1. delafossite CuAlO2 (R-3m): DD-RSH-CAM calculated lowest direct band-gap energy E_dir 5.170 eV
2. orthorhombic Rb₃Br₂Cl (Cmcm): DFT-LDA electron effective mass 0.38 m_e
3. cubic RhHfAs (F-43m), constrained to the TiRhAs lattice: r2SCAN meta-GGA ⟨d_NN⟩ 2.536 Å, mean distance d_avg of the 4 nearest atoms from the Hf site 2.536 Å
4. tetragonal CoInCu₂Se₄ (I-42m): HSE12 magnetic moment 0.25 μB/atom
5. tetragonal AlGa₆N₇ (I-4m2): PET-OMat-S (machine-learned potential) formation energy from the elements -0.65 eV atom⁻¹
6. tetragonal Mg₂Rb₂H₄ClF (I4/mmm): HSE06 hybrid DFT electron effective mass 0.38 m_e
7. tetragonal SnZnRb₂Te₄ (I-42m): OFR2 V/N 34.2 Å³ per atom
8. In3GaSb4 (P-4m2): PET-OMAD-S (machine-learned potential) Voigt–Reuss–Hill shear modulus 20.29 GPa, Young's modulus E in the Hill approximation 52.39 GPa, c11 71.93 GPa, c12 17.07 GPa, c13 34.62 GPa, c33 59.68 GPa
9. In2Al4AsP3Sb2 (C2): PBEsol+SOC calculated VBM–CBM gap 0.42 eV
10. zinc-blende ZnSe (F-43m), +1.5% uniaxial strain along [110]: mBEEF E_strain -0.457 meV atom⁻¹, longitudinal stress in uniaxial tension (+) or compression (−) 1.010 GPa
11. tetragonal WTa₂HfO₁₀ (P4mm): r2SCAN meta-GGA formation energy from the elements -2.88 eV atom⁻¹
12. cubic FeCrTa₂ (Fm-3m): MACE-MPA-0 (machine-learned potential) V/N 14.5 Å³ per atom
13. CdIn2SiO6 (R3), +2.25% biaxial strain in the (0001) plane: DFT-LDA calculated lowest direct band-gap energy E_dir 1.372 eV
14. Rb2Pb2STe2 (C2/m): vdW-DF3-opt2 (remark: doubtful) electron effective mass 0.61 m_e
15. cubic Zr₄C₃O (Pm-3m): MACE-MPA-0 (machine-learned potential) V/N 12.9 Å³ per atom
16. Sr3Ti2GeO9 (P-3m1): DFT (PBEsol) electron effective mass 0.94 m_e
17. tetragonal ZnTiZr₂ (P4/mmm): PET-MAD-S 1.6 (machine-learned potential) (remark: doubtful: it relaxed to a cell whose proportions differ from the given one's by over 8%) c44 64.86 GPa, Poisson's ratio (Voigt–Reuss–Hill average) 0.377, v_L (polycrystal) 4.487 km/s, speed of sound (shear waves, polycrystal) 1.993 km/s, Debye temperature Θ_D from the average sound velocity 248.5 K
18. rhombohedral CoRuVSi₃ (R3m): DFT-LDA average DOS within approximately ±0.2 eV of the Fermi level 0.725 states/eV per atom
19. orthorhombic ordered In₀.₂₅Al₀.₂₅Ga₀.₅Sb (Amm2): PET-OMAD-S (machine-learned potential) V/N 30.1 Å³ per atom
20. trigonal AlGa₂N₃ (P3m1), uniaxial strain ∥ [0001]: +1%: WC calculated VBM–CBM gap 2.28 eV; vs measured: AlGa2N3 (alloy, P63mc): band gap 4.09 eV (film, photoluminescence peak)
21. monoclinic ordered In₀.₅Ga₀.₅As₀.₂₅P₀.₅Sb₀.₂₅ (P2), under biaxial strain of +2% in the (100) plane, other dimensions fixed: HSE06 hybrid DFT calculated VBM–CBM gap 0.39 eV
22. In3AlSb4 (R3m): DFT (PBEsol) formation energy from the elements -0.07 eV atom⁻¹
23. monoclinic BaAs₂Sb (C2/m): DFT-LDA formation energy from the elements -0.57 eV atom⁻¹
24. monoclinic Al₄In₃SbAs₆ (Cm): N12 orientationally averaged effective hole mass (harmonic average) 0.311 m_e
25. β′-MoO₃ (P2₁/c), biaxially strained by -2% in the (001) plane: DFT (PBEsol) calculated lowest direct band-gap energy E_dir 1.533 eV; vs measured: MoO3 (orthorhombic alpha-MoO3, Pnma): smallest direct gap 3.2 eV (nanostructure, diffuse reflectance spectroscopy)
26. tetragonal La₃Ge (I4/mmm): AM05 average DOS within approximately ±0.2 eV of the Fermi level 1.176 states/eV per atom, average band velocity magnitude at E_F 4.173 10⁵ m/s
27. Li2Ga (Cmcm), +2% uniaxial strain along [010]: HSE06 hybrid DFT average DOS within approximately ±0.2 eV of the Fermi level 0.200 states/eV per atom, E_strain 0.830 meV atom⁻¹, longitudinal stress in uniaxial tension (+) or compression (−) 0.764 GPa
28. CsLiAg2Te2 (P-3m1): SevenNet-0+D3(BJ) (machine-learned potential) (remark: without LO-TO splitting) highest-frequency Γ mode without LO–TO splitting 194 cm^-1
29. SrBi2Ga2O7 (R32): r2SCAN meta-GGA V/N 17.3 Å³ per atom
30. trigonal ordered In₀.₅Al₀.₅P₀.₅As₀.₅ (P3m1), uniaxial strain ∥ [1-100]: -3%: DFT (PBEsol) V/N 23.7 Å³ per atom
31. orthorhombic Al₃PtCu₂ (Cmmm): DFT (PBEsol) formation energy from the elements -0.45 eV atom⁻¹
32. tetragonal PbGeAs₂ (I-42d): HSE06 hybrid DFT (remark: without LO-TO splitting) highest-frequency Γ mode without LO–TO splitting 278 cm^-1